Calculated properties

When Br3ClF4KRb3 (Amm2) is calculated with DFT-r2SCAN, the maximum zone-centre phonon frequency ω_max of the modelled cell is 352.0 cm⁻¹ and the KRb3Cl4F4–KRb3Br4F4 mixing energy (Amm2 endmembers as reference) is -0.502 meV per atom. When CdCsLiSeTe (C222_1) is calculated with AM05, the maximum zone-centre phonon frequency ω_max of the modelled cell is 305.1 cm⁻¹ and the CsLiCdTe2–CsLiCdSe2 mixing energy (I-4m2 endmembers as reference) is 7.522 meV per atom. When InNi2Sn5Sr2 (Amm2) is calculated with MACE-MPA-0 (machine-learned potential), the maximum zone-centre phonon frequency ω_max of the modelled cell is 212.1 cm⁻¹ and the SrNiSn3–SrNiIn3 mixing energy (I4mm endmembers as reference) is -6.249 meV per atom. When Ba2TeBr2 (R-3m) is calculated with rVV10, the maximum zone-centre phonon frequency ω_max of the modelled cell is 125.2 cm⁻¹. We ran rVV10 on InS3Y (Cm) and found that its maximum zone-centre phonon frequency ω_max of the modelled cell is 349.5 cm⁻¹. When YSeF (P-6m2) is calculated with PET-MAD-S 1.6+D3(BJ) (machine-learned potential), the maximum zone-centre phonon frequency ω_max of the modelled cell is 373.7 cm⁻¹. We ran DFT-r2SCAN on FeRbS2 (C2/c) and found that its maximum zone-centre phonon frequency ω_max of the modelled cell is 395.7 cm⁻¹ and its largest on-site spin moment is 3.352 μ_B. In experiments on it, the ordered moment is 1.83 μB (for Fe, ordered moment quoted from Bronger and co-workers). We ran DFT-HSE06 on Na2AuCoO4 (Cm) (-0.75% biaxial strain in the (100) plane) and found that its maximum zone-centre phonon frequency ω_max of the modelled cell is 699.0 cm⁻¹, its largest on-site spin moment is 1.737 μ_B, its energy relative to the unstrained structure is 0.508 meV per atom and its average of the two in-plane principal stresses (tension taken as positive) is -0.768 GPa. We ran DFT-PBEsol on HgS2Te3Zn4 (P1) and found that its maximum zone-centre phonon frequency ω_max of the modelled cell is 297.1 cm⁻¹, its HgZn4S5–HgZn4Te5 mixing energy (I-4 endmembers as reference) is 25.26 meV per atom and its harmonic mean of the directional hole effective masses is 0.211 m0. We ran DFT-HSE06 on Al2AuCuS4 (I-4) and found that its maximum zone-centre phonon frequency ω_max of the modelled cell is 455.1 cm⁻¹ and its harmonic mean of the directional hole effective masses is 0.934 m0. We ran DFT-r2SCAN on Au4BrClK6 (I4/mmm) and found that its maximum zone-centre phonon frequency ω_max of the modelled cell is 152.4 cm⁻¹. When SSe3TiZr (P1) is calculated with r2SCAN+D3(BJ), the maximum zone-centre phonon frequency ω_max of the modelled cell is 323.9 cm⁻¹. When RuSr2 (Fm-3m) is calculated with PET-OMat-S (machine-learned potential), the maximum zone-centre phonon frequency ω_max of the modelled cell is 139.2 cm⁻¹. We ran DFT-PBEsol on AlGa3Sb4 (Pm) and found that its maximum zone-centre phonon frequency ω_max of the modelled cell is 313.6 cm⁻¹. We ran PET-OMat-S (machine-learned potential) on AlCaLaSi (Amm2) and found that its maximum zone-centre phonon frequency ω_max of the modelled cell is 322.9 cm⁻¹. We ran DFT-r2SCAN on S2TeY2 (Immm) and found that its maximum zone-centre phonon frequency ω_max of the modelled cell is 318.5 cm⁻¹. When CaO8SnSrTi2 (Cm) is calculated with DFT-HSE06, the maximum zone-centre phonon frequency ω_max of the modelled cell is 695.2 cm⁻¹. When Cs4KClI4 (Immm) is calculated with DFT-HSE06, the maximum zone-centre phonon frequency ω_max of the modelled cell is 123.0 cm⁻¹. When Hf2O6PbSn (R3m) is calculated with DFT-r2SCAN, the maximum zone-centre phonon frequency ω_max of the modelled cell is 807.8 cm⁻¹ and the PbHfO3–SnHfO3 mixing energy (R3c endmembers as reference) is 2.575 meV per atom. When Al3GaP2As2 (Amm2) is calculated with DFT-PBEsol, the maximum zone-centre phonon frequency ω_max of the modelled cell is 417.6 cm⁻¹. When Ga3Al2Bi3Sb2 (C2) is calculated with DFT-PBEsol, the maximum zone-centre phonon frequency ω_max of the modelled cell is 291.8 cm⁻¹ and the Ga3Al2Sb5–Ga3Al2Bi5 mixing energy (C2 endmembers as reference) is 6.379 meV per atom. When In2Al2PSb3 (Pmm2) is calculated with PBEsol+D3(BJ)+SOC, the maximum zone-centre phonon frequency ω_max of the modelled cell is 401.8 cm⁻¹. When AsGeRh2Sr (Fmm2) is calculated with PET-OMAD-S (machine-learned potential), the maximum zone-centre phonon frequency ω_max of the modelled cell is 243.9 cm⁻¹. We ran PET-MAD-S 1.6 (machine-learned potential) on CSiTi2 (P4/mmm) and found that its maximum zone-centre phonon frequency ω_max of the modelled cell is 564.6 cm⁻¹.